compound & symmetry & case & theory & remark & electron work function [eV] & measured \\
\hline
Zn2In3 & - & (100) film, about 11 Å thick, with Ga for the outermost In & LDA & - & 4.4 & - \\
Hf$_{2}$Au$_{3}$ & - & slab cut parallel to the (110) plane, about 7 Å thick, with Hg for the outermost Au & PBEsol & - & 4.3 & - \\
NbPd$_{2}$(110) & I4/mmm, tetragonal & 11.8 Å film & LDA & - & 5.0 & - \\
Pd$_{2}$AuZn & - & slab cut parallel to the (110) plane, about 9 Å thick, with Mg for the outermost Au & HSE03 & doubtful & 4.1 & - \\
Ta$_{3}$W$_{2}$Mo$_{3}$(010) & Immm, orthorhombic & 11.2 Å film & PBEsol & - & 4.7 & - \\
ordered In$_{0.5}$Al$_{0.5}$Sb(010) & Cm, monoclinic & 5.6 Å film & PBEsol & - & 4.3 & - \\
CaYO$_{4}$(010) & Cm, monoclinic & 5.6 Å film & LDA & - & 5.0 & - \\
FePt$_{4}$Pd(101) & P4/mmm, tetragonal & 10.6 Å film & r²SCAN & - & 5.1 & - \\
Ba$_{2}$Zn & - & slab cut parallel to the (110) plane, about 12 Å thick, with Hf for the outermost Ba & HSE06 & - & 3.5 & - \\
delafossite PdCoO2 & R-3m & (11-20) surface, 5.6 Å film & PBEsol & - & 4.7 & PdCoO2 (R-3m): work function = 7.8 eV (single crystal, (0001) face, scanning tunnelling microscopy) \\
MgAu$_{2}$AgAl$_{2}$(10$\bar{1}$0) & P$\bar{3}$m1, trigonal & 15.5 Å film & BLYP & - & 4.1 & - \\
TiW$_{2}$Mn(110) & F$\bar{4}$3m, cubic & 8.6 Å film & optB86b-vdW & - & 4.9 & - \\